Simulation summary

Within r2SCAN, orthorhombic Ni2RuTaRe2O11F in No. 38 is found to have a heat of formation of -1.85 eV atom⁻¹.

Within HSEsol, NaMg15Zn16HTe31 in Cm is found to have a theoretical electronic band gap of 2.25 eV.

Within r2SCAN+rVV10, InAl2As3 in Cmc21 is found to have a heat of formation of -0.52 eV atom⁻¹.

NaSr4Y(BO3)4 in P2/m was studied in HSE06, where its mean atomic volume equals 12.5 Å3/atom.

Within HSE06, orthorhombic Cu2In2O5 in No. 33 is found to have a theoretical electronic band gap of 2.48 eV.

Within r2SCAN, cubic Li2NiGe (331) in No. 216 (treated as non-magnetic) is found to have a surface energy of 0.96 J m-2.

Within r2SCAN, trirutile-type NiTa2O6 is found to have a shear modulus G of 95 GPa and a Young's modulus of 247 GPa.

Within r2SCAN+rVV10, tetragonal Cs2Zn5Te6 in No. 115 is found to have a compression modulus of 35 GPa.

tetragonal ZnTeO4 in No. 83 was studied in r2SCAN, where its mean atomic volume equals 14.0 Å3/atom.

Within r2SCAN, tetragonal NdOBr in No. 129 is found to have a calculated density of 6.05 g/cc and an energy relative to competing phases of -137 meV/atom.

hexagonal La3WO6(BO3) in No. 173 was studied in HSE06, where its theoretical E_g^dir equals 4.88 eV.

MgCdAs4 in F222 was studied in G0W0@r2SCAN (with r2SCAN's spin-orbit coupling added), where its theoretical lowest direct G₀W₀ quasiparticle gap including SOC equals 1.63 eV and its theoretical ΔE_g (direct minus fundamental, SOC-corrected G0W0) equals 0.02 eV.

Within r2SCAN, tetragonal Be13C5N2 in No. 119 is found to have a mean atomic volume of 6.8 Å3/atom.

tetragonal Au2MoO4 in No. 125 was studied in r2SCAN, where its mean atomic volume equals 15.3 Å3/atom.

chalcopyrite AgAlS2 in I-42d was studied in HSE06, where its theoretical electronic band gap equals 3.21 eV. Measurements on AgAlS2 (I-42d) find a band gap of 3.13 eV (chalcopyrite).

Within r2SCAN, LuBO3 in Pnma is found to have a calculated density of 6.76 g/cc, an energy relative to competing phases of 32 meV/atom and a cohesive energy E_c of 7.11 eV atom⁻¹. When LuBO3 (phase not stated) is measured, the density is 6.9 g/cm³.

Within r2SCAN, tetragonal NaSiBO4 in No. 82 is found to have a calculated density of 2.79 g/cc, an energy relative to competing phases of 7 meV/atom and a cohesive energy E_c of 6.05 eV atom⁻¹.

Within r2SCAN+rVV10, γ-AlO(OH) in No. 36 is found to have a shear modulus G of 77 GPa and a Young's modulus of 189 GPa. When AlO(OH) (Pmn21) is measured, the shear modulus is 145.2 GPa (single crystal, Brillouin scattering).

Within r2SCAN, the (100) surface of Cu7Ga8Se16 in P-4 (remark: on the first side of (100), with the saddle 0.12 eV below the gas) is found to have an energy barrier for dissociating gaseous H2O on the surface (r²SCAN) of 0.00 eV.

Within HSE06, HfV10O27 in P1 is found to have a mean atomic volume of 20.2 Å3/atom.

Al2SiSe in R32 was studied in HSE06, where its theoretical E_g^dir equals 1.58 eV, its theoretical E_g^SOC equals 1.55 eV, its calculated density equals 2.30 g/cc and its energy relative to competing phases equals 220 meV/atom.

Within the RPA on formation and cohesion (on r2SCAN's orbitals), tetragonal Sc2CuSi in No. 109 is found to have a RPA formation energy of -0.55 eV atom⁻¹ and an E_coh (RPA) of 4.44 eV atom⁻¹.

Within r2SCAN, YMgO in Cmce is found to have a compression modulus of 59 GPa.

Zn2Sn3Ta2O13 in P-1 was studied in r2SCAN, where its heat of formation equals -2.22 eV atom⁻¹.